r²SCAN run on RbY(SeO3)2 (Pnma) finished: static permittivity = 7.9
HSE06 run on FrLaO2 (Pna21) finished: static permittivity = 9.8
r²SCAN run on lanthanum(III) tungstate (La2W3O12) (C2/c) finished: static permittivity = 11.0
HSE06 run on ThHgAsP (P3m1) finished: static permittivity = 29.1
r2SCAN+rVV10 run on sodium zinc telluride Na2ZnTe2 (Ibam) finished: static permittivity = 11.0
r2SCAN+rVV10 run on ZnGa2SiP4 (I-42m) finished: static permittivity = 11.3
r²SCAN run on rubidium metatitanate (Rb2TiO3) (P2_1/m) finished: static permittivity = 11.0
r²SCAN run on K2(IO3)(NO3) (R3) finished: static permittivity = 6.0
r2SCAN+rVV10 run on LiSbS2 (C2/c) finished: static permittivity = 62.8
r2SCAN+rVV10 run on cesium scandium sulfide CsScS2 (P6_3/mmc) finished: static permittivity = 13.3
r2SCAN+rVV10 run on CsSbB6O12 (R3) finished: static permittivity = 4.3
r²SCAN run on Tb2Mg3Si3O12 (Iba2) finished: static permittivity = 11.3
r²SCAN run on strontium lead oxide SrPbO2 (C2/c) finished: static permittivity = 36.4
r²SCAN run on lithium antimonate (LiSbO3) (C2/m) finished: static permittivity = 8.0
r²SCAN run on CaCl2-type calcium bromide (Pnnm) finished: static permittivity = 6.8
r²SCAN run on BaSnGe3O9 (P-6c2) finished: static permittivity = 8.8; vs measured: static permittivity = 8.53 (powder, microwave measurement at 14.41 GHz)
r2SCAN+rVV10 run on potassium gold arsenide K2AuAs (Cmcm) finished: static permittivity = 11.2
r2SCAN+rVV10 run on cesium hafnium oxide Cs2HfO3 (Cmcm) finished: static permittivity = 11.3
r²SCAN run on cobalt aluminum oxide CoAl3O6 (R3) finished: static permittivity = 9.7
r²SCAN run on BaW2TeO9 (P21) finished: static permittivity = 19.1
r2SCAN+rVV10 run on cesium potassium platinum phosphide CsKPtP2 (Cmcm) finished: static permittivity = 11.5
r2SCAN+rVV10 run on barium thorate (BaThO3) (Imma) finished: static permittivity = 25.1
HSE06 run on PbBiO2Cl (Cmcm) finished: static permittivity = 30.7
r²SCAN run on lanthanum bismuth niobium oxide LaBiNb2O8 (P2) finished: static permittivity = 50.1
r²SCAN run on samarium tantalate (SmTaO4) (P2_1/c) finished: static permittivity = 34.0
r²SCAN run on lithium metasilicate (Li2SiO3) (Cmc2_1) finished: static permittivity = 6.0; vs measured: static permittivity = 6.7 (1 kHz to 10 MHz)
r2SCAN+D4 run on scandium oxybromide (ScOBr) (Pmmn) finished: static permittivity = 8.8
r²SCAN run on rubidium lithium chromium oxide RbLiCrO4 (P31c) finished: static permittivity = 5.7
r²SCAN run on Na3Sm2(BO3)3 (Ima2) finished: static permittivity = 13.8
r2SCAN+rVV10 run on potassium tin arsenide K2SnAs2 (Ibam) finished: static permittivity = 11.8
r²SCAN run on BIBO (bismuth triborate) finished: static permittivity = 8.6; vs measured: static permittivity = 12 (α, single crystal, 298 K, component eps11, constant stress)
r²SCAN run on Cs2GeO3 (Cmcm) finished: static permittivity = 8.0